CsW3O9 [P6/mmm] by DFT (r2SCAN) -> calculated band gap E_g 0.00 eV
BeGeF6 [R-3] by r²SCAN+U -> mean atomic volume 9.8 Å³ per atom
BiAlTeO6 [P-31c], temperature: 300, carriers: holes, doping: 19 by DFT (r2SCAN) -> AMSET-calculated p-type mobility at 300 K along the axis with the second-highest mobility 20 cm2/V·s, ratio of POP to total scattering rate for holes in the pristine crystal at T = 300 K 98 %, intrinsic hole–polar-phonon scattering rate at 300 K 106.4 per ps, AMSET carrier mobility at a p-type doping level of 10¹⁹ cm⁻³ and T = 300 K 43 cm2/V·s, hole conductivity σ_p from AMSET (10¹⁹ holes/cm³, 300 K) 69 S/cm, DP constant for holes 3.7 eV
Sr4In2N [I4_1/amd] by r²SCAN+rVV10 -> maximum directional plasma frequency ω_p,max 2.40 eV, plasma frequency anisotropy (ω_p,max − ω_p,min) 1.29 eV
BaMgF4 [Cmc2_1] by hybrid DFT (HSE06) -> calculated band gap E_g 9.45 eV [expt.: optical gap = 9.5 eV (absorption onset from transmission and excitation spectra)]
BaZnH4 [F-43m] by DFT (r2SCAN) -> total magnetic moment per atom 0.00 μB/atom
ScCuAsP [P4/nmm] by r²SCAN+rVV10 -> total magnetic moment per atom 0.00 μB/atom
4H-PbI2 [P63mc] by hybrid DFT (HSE06) -> calculated band gap E_g 2.92 eV [expt.: PbI2 (P63mc): band gap = 2.54 eV (nanostructure, 6 nm, 4 K, band-edge exciton photoluminescence peak wavelength)]